First-principles data

When RbBaAs in F-43m, No. 216 is calculated with HSE06, the computed minimum direct energy gap is 1.83 eV.

We ran HSE06 on Ga2S3 in R-3m, No. 166 and found that its computed minimum direct energy gap is 1.44 eV. In the lab, Ga2S3 (Cc) shows a band gap of 3.4 eV.

When PbMgF4 in Cmc21, No. 36 is calculated with HSE06, the computed minimum direct energy gap is 6.47 eV.

When FrGeCl3 in Cmc21, No. 36 is calculated with HSE06, the computed minimum direct energy gap is 2.54 eV.

We ran HSE06 on Ba3Sc2WO9 in P-3m1 and found that its computed minimum direct energy gap is 3.93 eV.

When BaPoF6 in R-3, No. 148 is calculated with HSE06, the computed minimum direct energy gap is 5.97 eV.

When AgHgGaSe3 in C2221, No. 20 is calculated with HSE06, the computed minimum direct energy gap is 1.55 eV.

When NbO2F in Cc is calculated with HSE06, the computed minimum direct energy gap is 4.10 eV. Experimentally, NbO2F (alloy, Pm-3m) has a band gap of 3.1 eV (diffuse reflectance).

We ran r2SCAN+rVV10 on AcNbO4 in I41/a, No. 88 and found that its computed minimum direct energy gap is 4.98 eV.

When SrO in P63/mmc, No. 194 is calculated with HSE06, the computed minimum direct energy gap is 4.03 eV. Measurements on SrO (NaCl structure, Fm-3m) find a smallest direct gap of 5.79 eV (2 K, at X).

We ran HSE06 on Sc3Ti4Ta3O20 in Cmmm, No. 65 and found that its computed minimum direct energy gap is 3.95 eV and its computed fundamental gap including spin–orbit effects is 3.83 eV.

We ran HSE06 on GaSiS in R-3m and found that its computed minimum direct energy gap is 1.87 eV.

We ran HSE06 on CaMnCdP2 in P21/m, No. 11 and found that its computed minimum direct energy gap is 1.72 eV.

When ZrOS in R-3m, No. 166 is calculated with HSE06, the computed minimum direct energy gap is 3.27 eV.

We ran r2SCAN+rVV10 on wülfingite (Zn(OH)2) and found that its computed minimum direct energy gap is 3.34 eV.

When MoTe2 in P63/mmc, No. 194 is calculated with HSE06+D3, the computed minimum direct energy gap is 1.34 eV and the density ρ is 8.49 g cm⁻³. In the lab, MoTe2 (P63/mmc) shows a smallest direct gap of 1.03 eV (room-temperature photoluminescence) and a density of 7.7 g/cm³ (hexagonal, 298 K).